At the PET-OMat-S (machine-learned potential) level, tetragonal IrNiCu (I4mm) (at 5 GPa) (remark: without LO-TO splitting) shows a highest-frequency Γ mode without LO–TO splitting of 266 cm⁻¹.
At the DFT-HSE06 level, orthorhombic cesium nitrite (CsNO2) (Imm2) shows an enthalpy of formation of -0.93 eV per atom. In experiments on CsNO2 (Pm-3m), the formation enthalpy is -369.45 kJ/mol (298.15 K).
According to DFT-r2SCAN, tetragonal ordered Cs0.5K0.5NaTe (P4mm) (+2.4% biaxial strain in the (110) plane, other dimensions held) has a strain energy of 5.034 meV atom⁻¹ and a direction-averaged in-plane stress σip (positive for tension) of 0.820 GPa.
According to DFT-r2SCAN, tetragonal Ti4RuAg (P4/mmm) has a phonon-limited in-plane resistivity ρab at 300 K of 14.23 μΩ·cm, a phonon-limited resistivity along the c axis at 300 K of 36.35 μΩ·cm, an electron-phonon mass enhancement parameter λ of 0.188 and a mean free path le of conduction electrons at 300 K of 10.57 nm.
According to DFT (LDA), NaGaO2 (R-3m) (+2% biaxial strain in the (0001) plane) has a volume per atom of 10.2 Å³ per atom. When unstrained NaGaO2 (Pna21) is measured, the volume is 13.12 Å³/atom (diffraction).
According to optB88-vdW, Sc3Ru2Si (P4/mmm) (on the lattice of Sc3Ru2Ga) has a calculated energy gap of 0.00 eV.
At the LDA (VWN) level, monoclinic K3YLu2Te6 (C2/m) (remark: doubtful: it includes the strain energy of another functional's geometry) shows a mixing enthalpy with respect to R-3m KLuTe2 and R-3m KYTe2 of 0.599 meV atom⁻¹.
At the BEEF-vdW level, tetragonal Ti5Zn (P4/mmm) shows a D(E) averaged from about 0.2 eV below to about 0.2 eV above EF of 1.433 states/eV per atom.
At the M06-2X level, α-Zr2N2S shows a calculated energy gap of 3.97 eV. Experiment gives Zr2N2S (P63/mmc) an optical gap of 2.9 eV (film, nanostructure, 99 nm, ellipsometry).
According to DFT (LDA), RhCuTe4 (P2/m) (at 8 GPa) has a calculated energy gap of 0.00 eV.
At the MS2 level, NaBiTi2O6 (Imm2) (remark: doubtful: it includes the strain energy of another functional's geometry) shows an enthalpy of formation of -2.58 eV per atom.
At the PET-MAD-S 1.6 (machine-learned potential) level, Cd2HgSTe2 (Imm2) shows a volume per atom of 31.9 Å³ per atom.
At the PET-MAD-S 1.6 (machine-learned potential) level, hexagonal molybdenum dinitride (MoN2) (P-6m2) (at 2.5 GPa) shows an average lattice thermal conductivity at 300 K of 205.1 W/(m K), a lattice contribution to the thermal conductivity normal to the c axis at 300 K of 200.1 W/(m K), a c-axis lattice thermal conductivity at 300 K of 215.2 W/(m K) and an average κL at 300 K (isotopically pure) of 281.6 W/(m K).
According to DFT-HSE06, CsMgSbBr6 (P312) (remark: without LO-TO splitting) has a highest-frequency Γ mode without LO–TO splitting of 243 cm⁻¹.
At the MS1 level, Co4Sb3AsS4 (P1) shows an enthalpy of formation of -0.42 eV per atom.
At the rigid-ion Morse (force field) level, orthorhombic calcium magnesium oxide (CaMgO2) (Pmmn) (+2.4% biaxial strain in the (001) plane) shows a strain energy of 10.31 meV atom⁻¹ and a direction-averaged in-plane stress σip (positive for tension) of 5.691 GPa.